Simulation summary

Q: What does LAK give for Co₂Mo₂NiSi₄ [P3m1] (+3% biaxial strain in the (0001) plane) (remark: doubtful: the k-mesh, or the interpolation on it, may be too coarse)?
A: The electronic DOS in a window of about ±0.2 eV centered on the Fermi energy is 0.576 states/eV per atom.

Q: What does r²SCAN give for Zr2PtNiSi4 [Pm] (+2% biaxial strain in the (001) plane)?
A: The electronic DOS in a window of about ±0.2 eV centered on the Fermi energy is 0.302 states/eV per atom.

In experiments on unstrained AlLaO3 (R-3c), the band gap is 5.6 eV (single crystal, optical measurement).
Task: estimate the revPBE+D3(BJ) result for cubic perovskite AlLaO₃ (+2% biaxial strain in the (001) plane, other dimensions held).
Answer: computed band gap 3.12 eV

Task: estimate the rev-vdW-DF2 result for L12 Pd₃Sn [Pm-3m].
Answer: computed band gap 0.00 eV